Computed values

1. HfZrSn₂S₈ (Pm, #6), two-dimensional structure, 2 layers thick: rev-vdW-DF2 effective mass of electrons 0.67 m0
2. AlP₃O₉ (Cc, #9): mBJ effective mass of electrons 0.68 m0
3. cubic WO₃, N replacing O (N_O), doped with 8.33% nitrogen: r2SCAN meta-GGA (remark: doubtful) maximum local spin moment 0.592 Bohr magnetons
4. chalcopyrite AgInSe₂ (I4̄2d, #122), (110) slab, 6.4 Å thick layer: r2SCAN meta-GGA mean distance to the closest neighbouring atom 2.557 angstrom, film thickness measured between the outermost atomic centers 5.041 angstrom, shortest nearest-neighbor distance 2.506 angstrom
5. ZrTiO4 (P2/c), (001) surface, 12.7 Å film: DFT-LDA calculated minimum direct energy gap 2.186 eV [experimental value: bulk ZrTiO4 (alloy, Pbcn): band gap 3.65 eV (diffuse reflectance at room temperature)]
6. MgCdIn₄O₈ (F4̄3m, #216): DFT (PBEsol) ε∞ (isotropic average) 4.466
7. Ge3C (P63mc), neutral Ge vacancy (next to 1 C), 32-atom cell, Ge-rich: r2SCAN meta-GGA (remark: doubtful: it includes the strain energy of another functional's geometry) formation enthalpy 0.38 eV
8. BeBr₂ (Ibam, #72), neutral missing Be atom (v_Be), 30-atom cell, Br-rich growth conditions: PET-OMat-S+D3(BJ) (machine-learned potential) formation enthalpy 0.55 eV
9. InAl₂Sb₃ (P3m1, #156), (112̄0) slab, 4.4 Å thick layer: DFT (PBE) CBM depth below vacuum 3.67 eV
10. LiAg₂Ge (Fm3̄m, #225), (110) slab, 6.8 Å thick layer: DFT-LDA (remark: doubtful: it includes the strain energy of another functional's geometry) surface formation energy 0.98 J m⁻²
11. In₄PN₃ (P4̄3m, #215), Te replacing P (Te_P), substitution level 1/4: PBE+D3 (remark: doubtful) substitution energy E_sub 0.59 eV
12. vacancy-ordered double perovskite Cs₂WCl₆ (Fm3̄m, #225): DFT (PBE) (remark: doubtful: the average over energy may be far from the value at the Fermi level itself, and can even change the other way) N(E) within ~0.2 eV of EF 1.470 states/eV per atom
13. ZrPtS₄ (P3m1, #156), Cl replacing S (Cl_S) (site 2 of 4), doped with 25% chlorine: PBE+D3(BJ) unit-cell edge length a 3.532 angstrom, c-axis lattice parameter 11.25 angstrom, doped-site bond distance d_avg, averaged over the 3 nearest neighbours 2.644 angstrom, volume change per atom -0.482 %
14. CuInSe₂ (R3m, #160), (112̄0) slab, 8.2 Å thick layer: DFT (PBEsol) mean distance to the closest neighbouring atom 2.419 angstrom, film thickness measured between the outermost atomic centers 6.689 angstrom, shortest nearest-neighbor distance 2.314 angstrom
15. Ga₂AlAs₃ (Cm, #8), neutral missing Ga atom (v_Ga) (site 1 of 2), 24-atom supercell under -1.6% (101̄0) biaxial strain ({211} of the parent cubic lattice), pure-element chemical potentials: DFT (PBE) (remark: doubtful) formation enthalpy 3.04 eV
16. NiW (P4/mmm, #123): DFT (PBEsol) volume per atom 13.0 Å^3/atom
17. NiAl, (110) thin film, approximately 12 Å thick: r2SCAN meta-GGA E_vac − EF 4.86 eV
18. Zr3Al (Pm-3m), (111) surface, 10.1 Å film: DFT-LDA E_vac − EF 4.33 eV
19. ordered Sn₀.₅Ge₀.₅Se (Pmc2₁, #26), two-dimensional structure, 4 layers thick: rev-vdW-DF2 (remark: doubtful) cleavage energy Ecl 0.53 J m⁻²
20. InBP₂ (R3m, #160): PET-OMat-S (machine-learned potential) GH 44.03 GPa, Hill-averaged Young's modulus 111.7 GPa, C11 114.5 GPa, C12 38.39 GPa, C13 61.16 GPa, C33 217.8 GPa
21. zinc-blende CdS (F-43m), (110) surface, 12.4 Å film: DFT (PBE) CBM depth below vacuum 4.39 eV [experimental value: CdS (P63mc): electron affinity 4.5 eV (n-type)]
22. GeSiN₂O (P2₁, #4), (100) slab, 14.4 Å thick layer: DFT (PBE) ionisation energy 6.95 eV
23. CsK5Cl6 (C2/m): DFT (PBE) bulk elastic modulus 16 GPa
24. Pb₂WO₅ (C2/m, #12): DFT (PBE) reciprocal of the direction-averaged inverse hole effective mass 2.380 m0
25. C15b MgCu₄Sn, Ga replacing Sn (Ga_Sn), substitution level 1/4: DFT (PBE) unit-cell edge length a 7.063 angstrom, doped-site bond distance d_avg, averaged over the 16 nearest neighbours 2.925 angstrom, volume change per atom -1.329 %
26. WHf₂VO₈ (C222, #21): SevenNet-l3i5 (machine-learned potential) volume per atom 13.6 Å^3/atom
27. TiZnTe₄ (P2/m, #10), neutral missing Te atom (v_Te) (4-fold site), 24-atom supercell, referenced to the pure elements: DFT (PBEsol) formation enthalpy 1.09 eV
28. Cu₂GeSe₃ (Cc, #9), (010) slab, 17.6 Å thick layer: DFT-LDA (remark: doubtful: it includes the strain energy of another functional's geometry) surface formation energy 0.56 J m⁻²
29. ilmenite NiTiO₃, (0001) slab, 4.6 Å thick layer: DFT (PBE) ionisation energy 2.30 eV
30. CrOCl (Pmmn, #59), two-dimensional structure, 2 layers thick: rev-vdW-DF2 CBM depth below vacuum 5.17 eV
31. HfZrO₃Te, two-dimensional structure: DFT (PBEsol) unit-cell edge length a 3.212 angstrom, b-axis lattice constant 3.980 angstrom, height difference Δz between the highest and lowest atoms 5.712 angstrom
32. MnFe₃ (Cmmm, #65): PET-OMat-S (machine-learned potential) bulk elastic modulus 161 GPa